Simulation summary

1. A15 Mo3Si (Pm-3n): r2SCAN volume 14.6 Å³ per atom; vs experiment: volume 14.58 Å³/atom (diffraction)
2. ferrous aluminate (FeAl<sub>2</sub>O<sub>4</sub>) (#227): r2SCAN volume 9.6 Å³ per atom; vs experiment: volume 9.69 Å³/atom (diffraction)
3. LaCdO (#129): r2SCAN volume 23.4 Å³ per atom
4. LaBi<sub>3</sub>Te<sub>6</sub> (#11): r2SCAN+rVV10 volume 35.6 Å³ per atom
5. Cu<sub>3</sub>SbSe<sub>3</sub> (#62): HSE06+D3 volume 19.6 Å³ per atom; vs experiment: volume 20.70 Å³/atom (diffraction)
6. SrCaZn (Pnma): r2SCAN volume 36.7 Å³ per atom
7. MnNiSi2 (P21/m): r2SCAN volume 12.5 Å³ per atom
8. Mn<sub>6</sub>Fe<sub>7</sub> (#12): r2SCAN volume 12.5 Å³ per atom
9. Pr5GeSi2 (I4/mcm): PBEsol volume 26.2 Å³ per atom
10. Sc<sub>3</sub>AlSi<sub>2</sub> (#71): r2SCAN volume 18.8 Å³ per atom
11. Pd<sub>2</sub>Se (#62): r2SCAN+rVV10 volume 16.4 Å³ per atom
12. Ti<sub>8</sub>C<sub>2</sub>N<sub>3</sub> (#12): r2SCAN volume 11.8 Å³ per atom
13. chalcopyrite-type zinc silicon diphosphide: r2SCAN volume 18.9 Å³ per atom
14. alpha-Rh<sub>2</sub>As: r2SCAN volume 15.4 Å³ per atom
15. Er<sub>2</sub>NiSn<sub>6</sub> (#65): r2SCAN volume 23.7 Å³ per atom
16. MoPd<sub>7</sub> (#139): r2SCAN volume 14.9 Å³ per atom
17. Y2W2O7 (C2/m): r2SCAN+U volume 12.4 Å³ per atom
18. Ba<sub>2</sub>ZnAs<sub>2</sub> (#72): r2SCAN+rVV10 volume 30.2 Å³ per atom; vs experiment: volume 30.14 Å³/atom (200 K, diffraction)
19. TiV<sub>2</sub>O<sub>4</sub> (#227): r2SCAN+U volume 11.1 Å³ per atom
20. Ag<sub>2</sub>NiGeO<sub>4</sub> (#10): r2SCAN+U volume 11.9 Å³ per atom
21. Cu<sub>2</sub>NiSiO<sub>5</sub> (#15): r2SCAN+U volume 10.5 Å³ per atom
22. LaRhS<sub>3</sub> (#62): r2SCAN+rVV10 volume 19.3 Å³ per atom
23. CGGG (Ca<sub>3</sub>Ga<sub>2</sub>Ge<sub>3</sub>O<sub>12</sub>) (#230): r2SCAN volume 11.5 Å³ per atom; vs experiment: volume 11.51 Å³/atom (300 K, diffraction)
24. Ir<sub>7</sub>Pt (#225): r2SCAN+rVV10 volume 14.2 Å³ per atom
25. Y<sub>3</sub>Rh<sub>3</sub>Ga<sub>8</sub> (#71): r2SCAN volume 17.8 Å³ per atom
26. ordered CdTe<sub>0.5</sub>S<sub>0.5</sub> (#122): r2SCAN+rVV10 volume 29.4 Å³ per atom
27. Sr3Ga2N4 (Pnna): HSE06 volume 16.1 Å³ per atom
28. YPd<sub>5</sub>As (#123): r2SCAN volume 17.0 Å³ per atom
29. CoNiSi<sub>4</sub> (#123): r2SCAN volume 12.6 Å³ per atom
30. WOsB<sub>2</sub> (#38): r2SCAN volume 10.2 Å³ per atom
31. CaCuSi<sub>2</sub> (#11): r2SCAN volume 17.6 Å³ per atom
32. Y<sub>2</sub>CSe (#166): HSE06 volume 20.1 Å³ per atom